Calculated properties

1. TlAc(BO3)2 (space group C2/c): r²SCAN calculated minimum direct band gap 1.87 eV, calculated band gap in the presence of spin-orbit coupling 1.58 eV
2. orthorhombic Ca2GeSe4 (space group Pnma): HSE06 calculated minimum direct band gap 2.87 eV, calculated band gap in the presence of spin-orbit coupling 2.64 eV, calculated min. direct gap (incl. SOC) 2.74 eV
3. monoclinic Rb2HgAuI6 (space group C2/m): r2SCAN+rVV10 magnetic moment per atom 0.00 μ_B/atom
4. trigonal AcAgMo2O8 (space group P-3m1): r2SCAN shifted to the HSE06 gap photon energy at which the direct absorption coefficient reaches 1 μm⁻¹ 4.84 eV, calculated absorption threshold measured from the band-gap energy 0.03 eV, photon energy at which the direct absorption coefficient reaches 10 μm⁻¹ 4.87 eV, direct absorption coefficient at 589 nm 0.00 per μm, ideal solar cell efficiency η (thickness L = 0.5 μm, direct absorption) 0.0 %
5. orthorhombic Sc6PtCu5 (space group Cmmm): r²SCAN plasma frequency 4.08 eV, rms Fermi velocity ⟨v_F²⟩^(1/2) 4.34 ×10⁵ m/s, figure of merit ρ0λ 13.8 ×10⁻¹⁶ Ω m², plasma frequency along the direction where it is lowest 3.68 eV, largest principal plasma frequency 4.66 eV, ρ0λ along the best axis 11.2 ×10⁻¹⁶ Ω m²
6. monoclinic KV2IO8 (space group C2/m): HSE06 calculated energy band gap 2.51 eV
7. hexagonal NbAs (space group P63/mmc): r²SCAN modulus of rigidity 86.2 GPa, Young modulus 220 GPa, Poisson's ratio ν 0.28, density 7.93 g/cm³, modulus of hydrostatic compression 160 GPa, elastic anisotropy (universal index) 3.0; vs experiment: NbAs (tetragonal, I41md): density 7.93 g/cm³, bulk modulus 180 GPa (high-pressure XRD)
8. monoclinic CsY5S8 (space group C2/m): r2SCAN+rVV10 b-axis hole effective mass 1.5 m_0, hole eff. mass (3° from bc-plane normal) 1.5 m_0, hole effective mass at 3° from the c axis 2.5 m_0
9. Y2MgPt4Zn3 (space group P-4m2): r²SCAN interband contribution to ε2 at 0.5 eV 56, interband contribution to ε2 at 0.75 eV 55, interband contribution to ε2 at 1 eV 28, interband contribution to ε2 at 1.25 eV 19, interband contribution to ε2 at 1.5 eV 18, interband contribution to ε2 at 2 eV 18
10. Nb2Ir2GaSb (space group I-42d): r²SCAN zz component of the Nb electric-field-gradient tensor in its principal axis system -2.63 ×10²¹ V/m², niobium electric field gradient (EFG) asymmetry parameter 0.93, Nb quadrupolar coupling constant CQ (absolute value) 20.4 MHz, frequency of the uppermost Nb NQR line 3.15 MHz, zz component of the Ga electric-field-gradient tensor in its principal axis system -0.73 ×10²¹ V/m², gallium electric field gradient (EFG) asymmetry parameter 0.00
11. monoclinic PbGaCl3 (space group C2/m): r2SCAN+rVV10 energy above the ground-state hull 106 meV/atom, atomization energy per atom 3.16 eV per atom, density 4.38 g/cm³, heat of formation with spin-orbit effects included -1.085 eV per atom
12. MnPuO4 (space group Cmmm): HSE06 calculated energy band gap 0.79 eV